Calculated properties

We ran GGA-PBE on K substituting for La (site 1 of 2) in LaY in P3m1 (4.17% K) and found that its near-Fermi-level density of states (DOS, window half-width ≈ 0.4 eV) is 1.566 states/eV per atom.

When hexagonal MoRu(11-20) in No. 187 (thickness t = 4.1 Å) is calculated with GGA-PBEsol, the surface energy per unit area is 3.01 J/m^2.

When tetragonal TaSTe(001) in No. 119 (thickness t = 5.2 Å) is calculated with vdW-DF2, the computed bandgap energy is 0.00 eV.

We ran mBJ on a neutral Se vacancy (next to 4 Cd) in MgCd5S3Se3 in Pm (24-atom cell) and found that its computed largest energy gap near the Fermi level is 2.219 eV and its computed energy separation between the highest filled and lowest empty states is 2.219 eV.

We ran GGA-PBEsol on a Bi atom occupying a Te lattice site in rock salt PbTe in No. 225 (1 in every 16 substituted) (remark: doubtful) and found that its substitution energy E_sub is 1.26 eV.

We ran GGA-PBEsol on a (010) slab of GaAl2P3 (around 12 Å thick, {110} surface in the parent cubic setting, substitutional Sb on the outermost P sites) and found that its electron affinity χ is 4.17 eV.

When AlN(11-20) (thickness t = 9.4 Å) is calculated with r²SCAN (remark: doubtful: it includes the strain energy of another functional's geometry), the surface energy per unit area is 2.48 J/m^2.

When a neutral In antisite on the Li site in tetragonal InLiO in No. 123 (24-atom supercell) is calculated with LDA, the near-Fermi-level density of states (DOS, window half-width ≈ 0.4 eV) is 0.154 states/eV per atom.

We ran GGA-PBE on Ni and found that its near-Fermi-level density of states (DOS, window half-width ≈ 0.2 eV) is 1.608 states/eV per atom, its mean Fermi speed is 2.947 10⁵ m/s, its spin polarisation in the vicinity of the Fermi level is -79.35 % and its largest single-site spin moment (m_max) is 0.677 μ_B. Experimentally, Ni (Fm-3m) has an ordered moment of 0.62 μB (for Ni, neutron scattering).

We ran LDA on CsKO in F-43m and found that its volume is 23.6 Å^3/atom.

We ran MACE-MPA-0+D3(BJ) (machine-learned potential) on rhombohedral Pb3Si2GeCl18 in No. 155 (remark: doubtful: the cell and its end members may not have kept one structure) and found that its excess enthalpy over a mechanical mixture of P312 PbGeCl6 and P312 PbSiCl6 is -3.862 meV per atom.

When orthorhombic Fe3NiP2 in No. 31 is calculated with PET-OMat-S (machine-learned potential) (remark: without LO-TO splitting), the highest phonon wavenumber at q = 0 (without LO–TO splitting) is 452 1/cm.